cesium dititanate (No. 12) | r2SCAN | lowest optical-branch frequency at the BZ center (negative for an imaginary mode): 48.18 cm-1 | ⟨ε∞⟩: 3.586 | static refractive index n(0) averaged over directions: 1.894
Ta3V2CN4 (No. 187) | PBEsol | intrinsic resistivity at 300 K: 32.0 micro-ohm cm
InGa3As3N (Pm), +2.4% uniaxial strain along [001] | PET-MAD-S 1.6 (machine-learned potential) | strain energy: 4.210 meV per atom | longitudinal stress in uniaxial tension (+) or compression (−): 2.720 GPa
YHAt2 (P63/mmc) | r2SCAN+D3(BJ) | lowest optical-branch frequency at the BZ center (negative for an imaginary mode): 12.24 cm-1
Y2Ag2Ga intermetallic (No. 65) | MACE-MPA-0 (machine-learned potential) | heat of formation: -0.38 eV/atom
aluminium tetraoxycarbide (No. 36), +0.5% biaxial strain in the (001) plane | r2SCAN | a-axis lattice constant: 5.767 angstrom | b-axis length: 8.581 angstrom | c: 9.056 angstrom | crystallographic density Dx: 2.726 g/cc | average nearest-neighbor distance: 1.803 angstrom | shortest C–neighbor distance in the first coordination shell: 1.901 angstrom; vs measured: Al4CO4 (Cmc21): a = 5.76, b = 8.537, c = 9.121 Å (diffraction, on the paper's own axes)
MgCu3 (I4/mmm) | PBEsol | intrinsic resistivity at 300 K: 3.3 micro-ohm cm
β1-Cu3Al, +1.5% uniaxial strain along [111], other dimensions held | BLYP (remark: without LO-TO splitting) | highest-frequency Γ mode without LO–TO splitting: 257 cm-1
HfTaAg (P4/nmm) | GAM | computed band gap: 0.00 eV
MnInCd (Pmmm), on the lattice of MnInAl | HSE06 | N(E) within ~0.4 eV of EF: 0.340 states/eV per atom | maximum local spin moment: 4.083 μB
Ag2In3 intermetallic (No. 164) | PBEsol+SOC | N(E) within ~0.2 eV of EF: 0.399 states/eV per atom
HfSn3S6Se2 (No. 12) | r2SCAN (remark: doubtful) | hole eff. mass (directional harmonic avg.): 0.790 m_e
NiCuAs (nickel copper arsenide) (No. 129) | GAM | N(E) within ~0.2 eV of EF: 0.676 states/eV per atom
Cd2Zn3S2Te3 (R3m), +2.4% biaxial strain in the (0001) plane, other dimensions held | PET-OMat-S+D3(BJ) (machine-learned potential) | strain energy: 10.67 meV per atom | mean biaxial stress (tension positive): 2.491 GPa
strontium carbonate (No. 160), +1% uniaxial strain along [1-100] | BEEF-vdW | lowest optical-branch frequency at the BZ center (negative for an imaginary mode): 60.78 cm-1
zircon-type lutetium vanadate (No. 141), +1% uniaxial strain along [110] | DD-RSH-CAM+SOC | computed band gap: 6.09 eV; vs measured: unstrained LuVO4 (I41/amd): band gap 3.87 eV (luminescence excitation spectra)
HfCoP (P-62m) | SOGGA | computed band gap: 0.00 eV
TiTaMo2 intermetallic (No. 216) | r2SCAN | N(E) within ~0.2 eV of EF: 1.090 states/eV per atom | mean magnitude of the group velocity on the Fermi surface: 5.235 10⁵ m/s | VRH shear modulus G: 62.77 GPa | aggregate Young's modulus Y (VRH): 171.3 GPa | C11: 317.6 GPa | C12: 157.4 GPa
Ni3InSi2 (P6/mmm) | r2SCAN | heat of formation: -0.39 eV/atom
Ag2ZnHfTe4 (silver zinc hafnium telluride) (No. 82) | PBEsol | hole eff. mass (directional harmonic avg.): 0.454 m_e | VRH shear modulus G: 10.28 GPa | aggregate Young's modulus Y (VRH): 28.80 GPa | C11: 58.01 GPa | C12: 43.04 GPa
rutile titanium(IV) oxide (No. 136) | HSE06 | computed band gap: 3.40 eV; vs measured: band gap 3.0 eV (rutile, bulk)
L12 FePd3, at 5 GPa | HSE06 | magnetic moment per atom: 1.16 μB per atom; vs measured: FePd3 (Cu3Au type, Pm-3m) at ambient pressure: saturation moment per atom 1 μB (approximate value)
TiIrRhSn intermetallic (No. 119) | LDA | volume: 15.2 A^3/atom
EuTi2Ir2 intermetallic (No. 139) | HSE12s | N(E) within ~0.2 eV of EF: 0.612 states/eV per atom | spin polarization P close to the Fermi level: 41.67 % | maximum local spin moment: 7.008 μB
BaRh3B2 (barium rhodium boride) (No. 191), -1% biaxial strain in the (0001) plane | PBEsol | N(E) within ~0.2 eV of EF: 0.337 states/eV per atom | strain energy: 3.485 meV per atom | mean biaxial stress (tension positive): -4.047 GPa
La2Br4ICl (No. 38), +3.6% shear strain between [010] and [100] | MS1 | computed direct gap Eg,dir: 3.047 eV
Li2MgCdAs2 (lithium magnesium cadmium arsenide) (No. 115) | PBEsol | lowest optical-branch frequency at the BZ center (negative for an imaginary mode): 82.37 cm-1
K2Na2MgZn3P4 (No. 42), +2% uniaxial strain along [100] | MACE-MPA-0 (machine-learned potential) | lowest optical-branch frequency at the BZ center (negative for an imaginary mode): 82.48 cm-1
Ru4Al3Sn (Pmmm), on the lattice of Ru4Al3Ge | PBEsol | N(E) within ~0.2 eV of EF: 0.681 states/eV per atom
Cu4ZrTe4 (copper zirconium telluride) (No. 121) | PBEsol | volume: 23.9 A^3/atom
Ra4SrO5 (radium strontium oxide) (No. 87) | PBEsol | hole eff. mass (directional harmonic avg.): 0.899 m_e | VRH shear modulus G: 34.26 GPa | aggregate Young's modulus Y (VRH): 88.29 GPa | C11: 120.2 GPa | C12: 48.35 GPa
LaScNi2Ga2 intermetallic (No. 164) | LDA | N(E) within ~0.2 eV of EF: 0.767 states/eV per atom